Bi₂GaSbTe₆, isolated sheet / r2SCAN / computed direct gap Eg,dir 0.809 eV
ordered Sn₀.₆Ge₀.₄ [P4/mbm, No. 127] / PBE / bulk modulus B 46 GPa
PbTiTa2Se8 [Cm] / r2SCAN (remark: doubtful: it includes the strain energy of another functional's geometry) / formation energy from the elements -0.72 eV atom⁻¹
ordered AlP₀.₇₅As₀.₂₅ [Cm, No. 8], ε_[010] = -3.6%, uniaxial / revPBE / effective mass of electrons 0.33 m_e
Pb2HfTiO6 [P4mm] / PBE / formation energy from the elements -2.44 eV atom⁻¹
Ga₃V₃N₈ [P6̄, No. 174], ε_[112̄0] = -0.8%, uniaxial / PBEsol (remark: doubtful: the gap is so narrow that the bands may be crossed or inverted) / computed direct gap Eg,dir 0.622 eV
LaNbO₄ [P4̄m2, No. 115] / MS2 / computed direct gap Eg,dir 2.306 eV [experiment: LaNbO4 (C2/c): optical gap = 4.35 eV (from a fit that allows for excitons, at an unstated temperature, by diffuse reflectance, on a powder)]
2H-MoTe₂ [P6₃/mmc, No. 194], +0.75% biaxial strain parallel to (0001) / rev-vdW-DF2 / unit cell dimension a 3.561 Å / c-axis length 14.01 Å / D_calc 7.581 g/cm3 / avg. NN distance rNN 2.736 Å / shortest bond length from Mo to its first coordination sphere 2.736 Å / longest Mo bond length in the first coordination shell 2.736 Å [experiment: unstrained MoTe2 (2H hexagonal, P63/mmc): a = 3.519, c = 13.963 Å (powder, 300 K, X-ray pair distribution function refinement); unstrained MoTe2 (P63/mmc): density = 7.7 g/cm³]
HfZrO4 [P21212] / PBE / structural energy difference relative to the P4/nbm form -36.70 meV per atom
Cs₂AlGaS₄ [C2, No. 5], biaxially strained by +2.4% in the (001) plane, cell otherwise fixed / PBEsol / effective mass of electrons 0.36 m_e
MgAgN [F4̄3m, No. 216] / PET-OMat-S (machine-learned potential) / c11 172.2 GPa / c12 61.55 GPa / c44 -98.04 GPa
ordered Hg₀.₅Zn₀.₅Te [P3m1, No. 156] / PBE / unit cell dimension a 4.525 Å / c-axis length 7.471 Å / D_calc 6.533 g/cm3 / avg. NN distance rNN 2.737 Å / shortest bond length from Te to its first coordination sphere 2.684 Å / longest Te bond length in the first coordination shell 2.854 Å
CsLuS₂O₈ [C2/m, No. 12], biaxially strained by +1.5% in the (100) plane, cell otherwise fixed / PBE+D3(BJ) / computed direct gap Eg,dir 5.504 eV
Cu2SeTe [P-6m2] / PET-OMAD-S (machine-learned potential) / lowest ω_opt(Γ) (< 0 if imaginary) 94.10 cm⁻¹
GaB₇N₆P₂ [Cm, No. 8], pressurized to 1.5 GPa / PBE+D4 / effective mass of electrons 0.62 m_e
HFeS₂ [Cmcm, No. 63] / LDA (VWN) (remark: doubtful) / N(E) within ~0.2 eV of EF 0.734 states/eV per atom
NaLiCu2Se2 [P4mm], -3% uniaxial strain along [001] / PW91 / computed band gap Eg 0.30 eV
GeTeO4 [Cmmm] / PBEsol / lowest ω_opt(Γ) (< 0 if imaginary) 69.99 cm⁻¹ / average high-frequency dielectric constant 7.719
GeC₅ [P3m1, No. 156], -1.2% biaxial strain parallel to (0001) / PBEsol / ε(0) 8.3
FePd₃ [Pmmm, No. 47] / EAM (force field) / volume 14.0 Å3/atom
MoS₂, isolated sheet / WC+SOC / effective mass of electrons 0.42 m_e
Hf₂Ti₃NbN₆ [C2/m, No. 12], +2% biaxial strain parallel to (001) / PET-MAD-S 1.6 (machine-learned potential) / E_strain 13.02 meV per atom / average in-plane stress (σxx + σyy)/2 (tensile > 0) 9.542 GPa
TaWO₄ [I4̄m2, No. 119] / r2SCAN / formation energy from the elements -2.35 eV atom⁻¹
tetragonal NaNbO₃ [P4/mbm, No. 127], +2% biaxial strain parallel to (110) / HSE06@PBE / computed direct gap Eg,dir 3.629 eV [experiment: unstrained NaNbO3 (Pbcm): smallest direct gap = 4.45 eV (295 K, spectroscopic ellipsometry)]
ZrN [P6₃/mmc, No. 194], ε_[0001] = +1%, uniaxial / LDA / lowest ω_opt(Γ) (< 0 if imaginary) 124.6 cm⁻¹
In₂GaP₂As [P3m1, No. 156] / GFN1-xTB (tight binding) / bulk modulus B 64 GPa
AlB2-type TaB₂ / optB88-vdW / basal-plane ρλ 5.870 10⁻¹⁶ Ω m² / ρ0 × λ (∥ c) 5.651 10⁻¹⁶ Ω m²
Fe₂Co₃Pt₃ [P4mm, No. 99], ε_[100] = +0.5%, uniaxial / PET-OMat-S (machine-learned potential) / E_strain 0.155 meV per atom / uniaxial stress σ (positive in tension) 0.750 GPa
Pt₃NiGe₂Si₂ [Pm, No. 6] / PW91 / N(E) within ~0.2 eV of EF 0.270 states/eV per atom
Li2I3 [R-3c], at 2 GPa / CHGNet 0.3.0 (machine-learned potential) / volume 28.7 Å3/atom
FeSb [Cmcm], -0.5% biaxial strain in the (001) plane / rSCAN / magnetic moment per atom 0.00 μB per atom
ordered In₀.₅Ga₀.₅S, isolated sheet, in-plane εxx = εyy = +3% / PBEsol (remark: doubtful) / IP 6.33 eV